First-principles data

Calculations on Ga2Al3YN6 (space group P3m1) (-2.4% biaxial strain in the (0001) plane) with PBEsol yield a lowest optical phonon at the zone centre (negative if imaginary) of 72.16 cm⁻¹.
With MACE-MPA-0 (machine-learned potential), we obtain for Ru3VZr2Si3 (space group Amm2) an energy of formation of -0.81 eV per atom.
With RPBE, we obtain for ordered Cd0.5Hg0.5Te (space group P-6m2) (at 2 GPa) a mean Fermi velocity of 3.483 10⁵ m/s.
With PW91, we obtain for SnPd (space group Pnma) (-0.5% biaxial strain in the (010) plane) a theoretical band gap of 0.00 eV. Measurements on unstrained SnPd (B31, Pnma) find a band gap of 0 eV (a metal, no gap).
Calculations on Ni2CoFe (space group Pmm2) with PBEsol yield a longest distance from Ni to its first shell of neighbours of 2.493 Å.
With SCAN, we obtain for NbSi4C3Ge2 (space group P3m1) a density of states within about 0.2 eV of the Fermi level of 0.349 states/eV per atom.
Calculations on CrPrCaO4 (space group Cmc21) with PBE+U yield a volume of 13.1 Å³ per atom.
With PBE+D3(BJ), we obtain for SnVS4 (space group P3m1) a largest spin moment on one atom of 1.108 μB.
With PBE, we obtain for trigonal Ti2C (space group R-3m) a density of states within about 0.2 eV of the Fermi level of 0.642 states/eV per atom and a mean Fermi velocity of 2.854 10⁵ m/s.
Calculations on a sheet of GaTe (+1.5% biaxial strain in its plane) with LDA (remark: without LO-TO splitting) yield a top optical phonon of 288 cm⁻¹.
With r2SCAN+D4, we obtain for Mg2SiO4 (space group Fd-3m) (+1.8% shear strain between [001] and [110]) an energy relative to the unstrained cell of 1.327 meV/atom and a shear stress of 2.540 GPa.
Calculations on ordered SrZr0.5Ti0.5O3 (space group P4mm) with PBEsol yield a volume of 13.1 Å³ per atom.
Calculations on NaSbO3 (space group P4/mbm) with BLYP yield a mean electron mass of 0.37 electron masses.
Calculations on Li2PbGeS4 (space group P-421m) with PBEsol yield a volume of 21.7 Å³ per atom.
With MACE-MPA-0 (machine-learned potential), we obtain for ordered GeZr0.5Ti0.5O3 (space group Pmm2) (remark: without LO-TO splitting) a top optical phonon of 815 cm⁻¹.
Calculations on GaCuSeTe (space group I212121) (+3% biaxial strain in the (001) plane) with HSE06+D3(BJ)-ATM yield a theoretical smallest direct gap of 1.170 eV. As measured, GaCuSeTe (I-42d) has a band gap of 1.5 eV (film, optical transmittance and reflectance).
Calculations on NbTiSi2 (space group Cmmm) (-2.4% biaxial strain in the (001) plane) with LAK yield a volume of 15.2 Å³ per atom.
With PBEsol, we obtain for Mg6TeSO12 (space group R-3) a shear modulus (Hill average) of 73.51 GPa, a Young's modulus (Hill average) of 187.5 GPa, an elastic constant C11 of 249.5 GPa, an elastic constant C12 of 104.4 GPa and an elastic constant C13 of 81.15 GPa.
With r2SCAN+rVV10, we obtain for WSTe (space group P-6m2) (remark: doubtful: the gap is so narrow that the bands may be crossed or inverted) a theoretical smallest direct gap of 0.217 eV.
Calculations on ordered Sn0.25Si0.75C (space group P-43m) (+0.5% uniaxial strain along [111]) with GW (G0W0 from PBE) yield a theoretical smallest direct gap of 2.447 eV.
With LDA, we obtain for anhydrite (CaSO4) (space group Cmcm) (+1.6% uniaxial strain along [100], other dimensions held) a mean electron mass of 0.53 electron masses.
With MACE-MPA-0 (machine-learned potential), we obtain for BaHfSe2 (space group R3m) a shear modulus (Hill average) of 3.72 GPa, a Young's modulus (Hill average) of 10.88 GPa, an elastic constant C11 of 48.98 GPa, an elastic constant C12 of 47.07 GPa, an elastic constant C13 of 42.37 GPa and an elastic constant C33 of 77.44 GPa.
With PBEsol, we obtain for an atomically thin sheet of WSeTe (+1.5% biaxial strain in its plane) (remark: doubtful) an electron affinity of 3.41 eV.
With PBE, we obtain for ordered Ge0.75Si0.25O2 (space group Cmmm) (+1.5% biaxial strain in the (100) plane) a mean electron mass of 0.24 electron masses.
Calculations on LaH2F (space group P6/mmm) with r²SCAN yield a theoretical band gap of 2.80 eV.
Calculations on MgSrSi (space group P4/nmm) with r²SCAN yield a bulk modulus of 46 GPa.
With PBE, we obtain for CoCrB2 (space group Amm2) a theoretical band gap of 0.00 eV.
With rev-vdW-DF2, we obtain for Pt2TiSe6 (space group P-3m1) a density of states within about 0.2 eV of the Fermi level of 0.239 states/eV per atom.
Calculations on ordered Ga0.2Al0.8Sb (space group Cm) (+2.4% biaxial strain in the (100) plane) with PBE0@PBE yield a theoretical band gap of 1.63 eV. Experimentally, Ga0.2Al0.8Sb (alloy, F-43m) has a band gap of 1.49 eV (300 K, cast ingot, p-type 8.6e17 to 2.8e18 cm-3, optical).
With PBEsol, we obtain for wolframite-type ScTaO4 (space group P2/c) (-3% biaxial strain in the (001) plane) a lowest optical phonon at the zone centre (negative if imaginary) of 113.8 cm⁻¹.
With PBEsol, we obtain for NiAs-type CrSb (+1.2% biaxial strain in the (10-10) plane) a net moment of 1.33 μB per atom.
Calculations on W2Ni (space group I4/mmm) with PET-OMat-S (machine-learned potential) yield an elastic constant C44 of 63.24 GPa and a Poisson's ratio (Hill average) of 0.394.